Calculated properties

RbSbO₂ in No. 15 / DFT-HSE06 / calculated E_gap: 3.28 eV
MnAsO₄ (manganese(III) arsenate) in No. 14 / DFT-r2SCAN / net magnetic moment μ: 0.00 Bohr magnetons per atom
YPt₂In in No. 194 / DFT-r2SCAN / E_form: -1.07 eV atom⁻¹
LaMnNi4 in P63/mmc / DFT-r2SCAN / density: 8.09 g/cm³ / E_coh per atom: 4.53 eV atom⁻¹ / density of states at the Fermi energy: 0.659 per eV per atom
Ti3Ta2Al15 in I4/mmm / DFT-PBE / E_form: -0.37 eV atom⁻¹
KEuO₂ in No. 166 / the Hubbard-I limit (on PBEsol, with multiplets scaled to measurement) / CT energy (filled bands → 4f): 3.19 eV / valency of the lanthanide ion within Hubbard-I: 3
CsAlO2 in Fd-3m / DFT-PBE / calculated E_gap: 4.29 eV
KSiBO4 in P63 / DFT-HSE06 / calculated direct band gap: 7.40 eV
KOH·H2O in Pmm2 / r2SCAN+rVV10 / average volume per atom: 11.1 Å³/atom
CrNb₂O₆ in No. 136 / r2SCAN+U+rVV10 / net magnetic moment μ: 0.00 Bohr magnetons per atom
GeAs2O5 in I-4 / DFT-PBE / density: 2.47 g/cm³ / decomposition energy (negative if stable): 18 meV per atom / E_coh per atom: 4.49 eV atom⁻¹
FeCo2Be in P4/mmm / DFT-r2SCAN / compression modulus: 187 GPa